First-principles data

| formula | space group | system | method | remark | result | expt. |
|---|---|---|---|---|---|---|
| Ti2KCP | P4mm | - | DFT (PBEsol) | - | electronic density of states near the Fermi level (within about 0.2 eV) 0.303 states/eV per atom | - |
| HfTa$_3$Si$_4$ | Pmmm | - | DFT (PBEsol) | - | electronic density of states near the Fermi level (within about 0.2 eV) 0.397 states/eV per atom | - |
| W$_3$MoS$_4$Te$_4$ | Pm | +1% strain applied along the [010] axis | DFT (PBEsol) | - | electronic density of states near the Fermi level (within about 0.4 eV) 0.321 states/eV per atom | - |
| Ga$_4$Te$_2$SeS | P3m1 | (0001) plane strained biaxially by +1.2% | PBE+D3(BJ) | - | length of lattice vector a 3.949 Å; c 15.88 Å; crystallographic density D$_x$ 4.994 g/cc; average nearest-neighbour interatomic distance 2.504 Å; smallest first-neighbour distance of sulfur 2.451 Å; maximum distance from S to its first-shell neighbors 2.451 Å | - |
| Ba$_2$TiPbO$_6$ | Fm$\bar{3}$m | - | hybrid DFT (HSE06) | - | calculated VBM–CBM gap 2.89 eV | - |
| ThTe$_2$I$_2$ | - | 2D slab | DFT (PBEsol) | - | calculated direct band gap 1.425 eV | - |
| YPtCu$_4$ | F$\bar{4}$3m | - | PET-OMat-S (machine-learned potential) | - | ΔE$_f$ -0.39 eV atom⁻¹ | - |
| Y$_2$Sc$_3$InN$_6$ | Cm | - | SCAN | doubtful: it includes the strain energy of another functional's geometry | ΔE$_f$ -1.73 eV atom⁻¹ | - |
| MgCu$_2$ | I4/mmm | -3% strain applied along the [100] axis | PET-MAD-S 1.6 (machine-learned potential) | - | volume per atom 13.8 Å³ per atom | unstrained MgCu2 (Fd-3m): volume 14.42 Å³/atom (diffraction) |
| Rb$_3$K$_3$Cu$_2$O$_2$ | P$\bar{4}$m2 | in the Rb$_3$K$_3$Au$_2$O$_2$ lattice | DFT (PBE) | - | calculated VBM–CBM gap 0.22 eV | - |
| LiBiO$_3$ | R$\bar{3}$ | in the LiNbO$_3$ lattice | DFT (PBE) | - | average nearest-neighbour interatomic distance 2.023 Å; average Bi-site bond length (3 nearest neighbors) 2.064 Å | - |
| NbW$_2$Mo$_3$ | C2/m | (001) plane strained biaxially by +1.6% | DFT (PBEsol) | - | electronic density of states near the Fermi level (within about 0.2 eV) 0.488 states/eV per atom | - |